Within r2SCAN meta-GGA, CaCu2Zn10 [Fmmm] is found to have an average volume per atom of 15 Å³/atom. Within r2SCAN meta-GGA, Nb6GaGe [Pm-3] is found to have an average volume per atom of 17 Å³/atom. GaRbH2AsO4F3 [C2/c] was studied in r2SCAN meta-GGA, where its average volume per atom equals 13 Å³/atom. Within r2SCAN meta-GGA, sodium thallium rhenium fluoride (NaTlReF6) [P-31c] is found to have an average volume per atom of 18 Å³/atom. Within r2SCAN meta-GGA, magnesium rhodium platinum boride (Mg2Rh4Pt2B) [I4/mmm] is found to have an average volume per atom of 14 Å³/atom. sodium protactinium titanium sulfide (Na2PaTi2S6) [C2/m] was studied in r2SCAN meta-GGA, where its average volume per atom equals 22 Å³/atom. Within r2SCAN meta-GGA, Re4LaGeSi [Amm2] is found to have an average volume per atom of 18 Å³/atom. PaFeSi2O8 [I-4m2] was studied in r2SCAN+U, where its average volume per atom equals 11 Å³/atom. intermetallic Sr2Cu2Ga [C2/c] was studied in r2SCAN meta-GGA, where its average volume per atom equals 24 Å³/atom. intermetallic Zr6Ir5Cu [Immm] was studied in r2SCAN meta-GGA, where its average volume per atom equals 18 Å³/atom. intermetallic HfVGa [P4/nmm] was studied in r2SCAN meta-GGA, where its average volume per atom equals 17 Å³/atom. Within r2SCAN meta-GGA, intermetallic HfPd8Ga2 [C2/m] is found to have an average volume per atom of 15 Å³/atom. Cd2AsBr [I-42d] was studied in r2SCAN+rVV10, where its average volume per atom equals 31 Å³/atom. intermetallic CeCo2Al8 [Pbam] was studied in r2SCAN meta-GGA, where its average volume per atom equals 16 Å³/atom. Measurements on it find a volume of 16.40 Å³/atom (293 K, diffraction). potassium cerium actinium sulfide (K3CeAc2S6) [C2/m] was studied in r2SCAN+rVV10, where its average volume per atom equals 30 Å³/atom. intermetallic Rb2PdBi2 [Cmcm] was studied in r2SCAN+rVV10, where its average volume per atom equals 36 Å³/atom. indium antimonide (InSb) [P42/mnm] was studied in r2SCAN+rVV10, where its average volume per atom equals 37 Å³/atom. When InSb (F-43m) is measured, the volume is 33.85 Å³/atom (diffraction). potassium vanadium molybdenum fluoride (KVMoF6) [P312] was studied in r2SCAN+U, where its average volume per atom equals 17 Å³/atom. hafnium manganese phosphide (HfMnP) [P-62m] was studied in r2SCAN meta-GGA, where its average volume per atom equals 14 Å³/atom. Ta2Cr3Ga [R-3m] was studied in r2SCAN meta-GGA, where its average volume per atom equals 14 Å³/atom. EuCo2Ga3 [Cmcm] was studied in r2SCAN meta-GGA, where its average volume per atom equals 17 Å³/atom. In the lab, it shows a volume of 16.84 Å³/atom (diffraction). Within r2SCAN+U+rVV10, sodium manganese indium chloride (Na3MnIn3Cl8) [R-3m] is found to have an average volume per atom of 27 Å³/atom. intermetallic Ti3WIr2 [P4/mmm] was studied in r2SCAN meta-GGA, where its average volume per atom equals 15 Å³/atom. Within r2SCAN meta-GGA, V2Mn3Al [P4/mmm] is found to have an average volume per atom of 14 Å³/atom. UTl2Br2Cl4 [C2/m] was studied in r2SCAN+U, where its average volume per atom equals 33 Å³/atom. Y6CmO12 [R-3] was studied in r2SCAN meta-GGA, where its average volume per atom equals 14 Å³/atom. β-ThSi2 was studied in r2SCAN meta-GGA, where its average volume per atom equals 20 Å³/atom. When it is measured, the volume is 20.38 Å³/atom (diffraction). intermetallic Y2TiIr3 [P63/mmc] was studied in r2SCAN meta-GGA, where its average volume per atom equals 18 Å³/atom. A15 SnMo3 [Pm-3n] was studied in r2SCAN meta-GGA, where its average volume per atom equals 17 Å³/atom. Within r2SCAN meta-GGA, EuB2S4 [P21/c] is found to have an average volume per atom of 19 Å³/atom. When it is measured, the volume is 18.42 Å³/atom (diffraction). LiFe3O4 [P-1] was studied in r2SCAN+U, where its average volume per atom equals 10 Å³/atom. DyGdS2Cl2 [Pmm2] was studied in r2SCAN+rVV10, where its average volume per atom equals 27 Å³/atom.